rock-salt ZrN (Fm3̄m, no. 225) | r²SCAN | elastic tensor component C44 123.8 GPa | Poisson's ratio νH in the Hill approximation 0.253 | polycrystalline P-wave velocity 8.074 km/s | transverse sound velocity vt of the polycrystalline aggregate 4.644 km/s | ΘD (elastic) 669.6 K [lab value: C44 138 GPa (rock salt), Poisson's ratio 0.25, Debye temperature 515 K (B1, calorimetric, computed per mole of metal atoms, not per mole of all atoms, low-temperature specific heat)]
MnFe₂Ni₉ (P4/mmm, no. 123) | MEAM (force field) | elastic tensor component C44 103.9 GPa | Poisson's ratio νH in the Hill approximation 0.296 | polycrystalline P-wave velocity 5.894 km/s | transverse sound velocity vt of the polycrystalline aggregate 3.171 km/s | ΘD (elastic) 470.3 K
SiSn (P6̄m2, no. 187) | PBEsol | elastic tensor component C44 27.97 GPa
In₂Ga₃AlAs₆ (P3m1, no. 156) | SevenNet-0 (machine-learned potential) | elastic tensor component C44 15.96 GPa | Poisson's ratio νH in the Hill approximation 0.320 | estimated Vickers hardness (empirical correlation) 3.116 GPa | polycrystalline P-wave velocity 3.975 km/s | transverse sound velocity vt of the polycrystalline aggregate 2.045 km/s | ΘD (elastic) 231.1 K
B1 VC | r²SCAN | elastic tensor component C44 212.8 GPa | Poisson's ratio νH in the Hill approximation 0.213 | polycrystalline P-wave velocity 10.38 km/s | transverse sound velocity vt of the polycrystalline aggregate 6.271 km/s | ΘD (elastic) 995.1 K [lab value: Poisson's ratio 0.22 (298 K)]
AlSc₂N₃ (I4/mmm, no. 139) | PET-MAD-S 1.6 (machine-learned potential) | elastic tensor component C44 197.7 GPa | Poisson's ratio νH in the Hill approximation 0.163 | polycrystalline P-wave velocity 10.14 km/s | transverse sound velocity vt of the polycrystalline aggregate 6.437 km/s | ΘD (elastic) 965.6 K
Ag (Fm-3m) | AM05 | elastic tensor component C44 54.30 GPa | Poisson's ratio νH in the Hill approximation 0.360 | polycrystalline P-wave velocity 3.880 km/s | transverse sound velocity vt of the polycrystalline aggregate 1.813 km/s | ΘD (elastic) 238.0 K [lab value: C44 46.1 GPa (single crystal), Poisson's ratio 0.37 (polycrystal, 295 K), longitudinal speed of sound 3.6 km/s (approximate), transverse speed of sound 1.59 km/s (polycrystal, 293 K), Debye temperature 226 K (fcc, calorimetric, low-temperature limit)]
Ca₄ZnO₅ (I4/mmm, no. 139) | MACE-MPA-0 (machine-learned potential) | elastic tensor component C44 76.84 GPa | Poisson's ratio νH in the Hill approximation 0.230 | polycrystalline P-wave velocity 7.413 km/s | transverse sound velocity vt of the polycrystalline aggregate 4.388 km/s | ΘD (elastic) 609.3 K
MoCrC₂ (P3̄m1, no. 164) | MACE-MPA-0 (machine-learned potential) | elastic tensor component C44 205.1 GPa | Poisson's ratio νH in the Hill approximation 0.291 | polycrystalline P-wave velocity 9.370 km/s | transverse sound velocity vt of the polycrystalline aggregate 5.090 km/s | ΘD (elastic) 798.7 K
Al₃Ga₃WO₁₂ (R3, no. 146) | PET-MAD-S 1.6+D3(BJ) (machine-learned potential) | elastic tensor component C44 133.1 GPa | Poisson's ratio νH in the Hill approximation 0.302 | polycrystalline P-wave velocity 7.701 km/s | transverse sound velocity vt of the polycrystalline aggregate 4.100 km/s | ΘD (elastic) 645.4 K
CaNi₅ (P6/mmm, no. 191) | CHGNet 0.3.0 (machine-learned potential) | elastic tensor component C44 58.57 GPa | Poisson's ratio νH in the Hill approximation 0.316 | polycrystalline P-wave velocity 5.562 km/s | transverse sound velocity vt of the polycrystalline aggregate 2.885 km/s | ΘD (elastic) 402.7 K
TaNbP₂ (P6̄, no. 174) | PET-OMAD-S (machine-learned potential) | elastic tensor component C44 82.77 GPa
L10 PdPt | EAM (force field) | elastic tensor component C44 84.68 GPa | Poisson's ratio νH in the Hill approximation 0.390 | polycrystalline P-wave velocity 4.566 km/s | transverse sound velocity vt of the polycrystalline aggregate 1.941 km/s | ΘD (elastic) 266.4 K
GaBP2 (P-4m2) | MACE-MPA-0 (machine-learned potential) | elastic tensor component C44 68.04 GPa
PdPtF₆ (R3̄, no. 148) | PET-OMat-S (machine-learned potential) | elastic tensor component C44 30.86 GPa
Sb₃Ga₄As₇ (R3m, no. 160) | PET-MAD-S 1.6 (machine-learned potential) (remark: doubtful: the cells may differ in a second way, such as a distortion that only some of them made, so their differences needn't come from the stated change) | elastic tensor component C44 34.49 GPa
Cr2WMoN4 (P3m1) | PET-OMat-S (machine-learned potential) | elastic tensor component C44 176.2 GPa | Poisson's ratio νH in the Hill approximation 0.231 | polycrystalline P-wave velocity 7.392 km/s | transverse sound velocity vt of the polycrystalline aggregate 4.370 km/s | ΘD (elastic) 685.6 K
ErMn2AlAs (I4mm) | SevenNet-0 (machine-learned potential) | elastic tensor component C44 31.50 GPa | Poisson's ratio νH in the Hill approximation 0.354
In2AlN3 (I-4m2) | MACE-MPA-0 (machine-learned potential) | elastic tensor component C44 85.01 GPa
hexagonal WSi₂ (P6₂22, no. 180) | LDA | elastic tensor component C44 149.4 GPa
Hg₂SSe (P3m1, no. 156) | PET-OMAD-S (machine-learned potential) | elastic tensor component C44 11.59 GPa | Poisson's ratio νH in the Hill approximation 0.384 | polycrystalline P-wave velocity 3.012 km/s | transverse sound velocity vt of the polycrystalline aggregate 1.308 km/s | ΘD (elastic) 146.6 K
w-BN (P6₃mc, no. 186) | PET-MAD-S 1.6 (machine-learned potential) | elastic tensor component C44 316.3 GPa | Poisson's ratio νH in the Hill approximation 0.116 | estimated Vickers hardness (empirical correlation) 56.77 GPa | polycrystalline P-wave velocity 15.73 km/s | transverse sound velocity vt of the polycrystalline aggregate 10.37 km/s | ΘD (elastic) 1871 K [lab value: Knoop hardness 34 GPa (wurtzite (w-BN)), longitudinal speed of sound 16000 m/s (wurtzite, orientational average, inelastic X-ray scattering), transverse speed of sound 11450 m/s (wurtzite, orientational average, inelastic X-ray scattering), Debye temperature 1400 K (wurtzite, 300 K); BN (F-43m): Poisson's ratio 0.12 (single crystal, dense-aggregate value from single-crystal elastic constants)]
WMoO6 (P4/mmm) | SevenNet-l3i5 (machine-learned potential) | elastic tensor component C44 57.14 GPa
Zn₃SSeTe (P3m1, no. 156) | PET-MAD-S 1.6 (machine-learned potential) | elastic tensor component C44 26.02 GPa | Poisson's ratio νH in the Hill approximation 0.286 | polycrystalline P-wave velocity 4.377 km/s | transverse sound velocity vt of the polycrystalline aggregate 2.397 km/s | ΘD (elastic) 277.8 K
CuAu-ordered InGaSb₂ | LDA | elastic tensor component C44 32.89 GPa | Poisson's ratio νH in the Hill approximation 0.289 | estimated Vickers hardness (empirical correlation) 3.805 GPa | polycrystalline P-wave velocity 3.811 km/s | transverse sound velocity vt of the polycrystalline aggregate 2.074 km/s | ΘD (elastic) 220.9 K
FeCoNi (P3m1, no. 156) | PET-OMat-S (machine-learned potential) | elastic tensor component C44 41.29 GPa | Poisson's ratio νH in the Hill approximation 0.349 | polycrystalline P-wave velocity 5.296 km/s | transverse sound velocity vt of the polycrystalline aggregate 2.552 km/s | ΘD (elastic) 383.0 K [lab value: FeCoNi (Fm-3m): Poisson's ratio 0.35 (polycrystal)]
rock-salt LaBi | PBE | elastic tensor component C44 17.03 GPa
W | r²SCAN | elastic tensor component C44 146.5 GPa | Poisson's ratio νH in the Hill approximation 0.292 | polycrystalline P-wave velocity 5.288 km/s | transverse sound velocity vt of the polycrystalline aggregate 2.866 km/s | ΘD (elastic) 380.0 K [lab value: C44 160 GPa (bcc), Poisson's ratio 0.28 (bulk), longitudinal speed of sound 5.41 km/s (bulk (plate) velocity, drawn), transverse speed of sound 2.9092 km/s, Debye temperature 383 K (A2)]
K₃Cl₂I (P6̄m2, no. 187) | SevenNet-l3i5+D3(BJ) (machine-learned potential) | elastic tensor component C44 8.21 GPa
ScBi2AlO6 (R3) | SevenNet-0 (machine-learned potential) | elastic tensor component C44 44.71 GPa | Poisson's ratio νH in the Hill approximation 0.288 | polycrystalline P-wave velocity 4.700 km/s | transverse sound velocity vt of the polycrystalline aggregate 2.563 km/s | ΘD (elastic) 365.2 K
zinc-blende SiGe | r²SCAN | elastic tensor component C44 78.05 GPa | Poisson's ratio νH in the Hill approximation 0.198 | estimated Vickers hardness (empirical correlation) 9.708 GPa | polycrystalline P-wave velocity 6.591 km/s | transverse sound velocity vt of the polycrystalline aggregate 4.047 km/s | ΘD (elastic) 479.7 K
AgCuSn₂ (P3̄m1, no. 164) | PET-OMat-S (machine-learned potential) | elastic tensor component C44 24.09 GPa | Poisson's ratio νH in the Hill approximation 0.366 | polycrystalline P-wave velocity 3.246 km/s | transverse sound velocity vt of the polycrystalline aggregate 1.492 km/s | ΘD (elastic) 179.3 K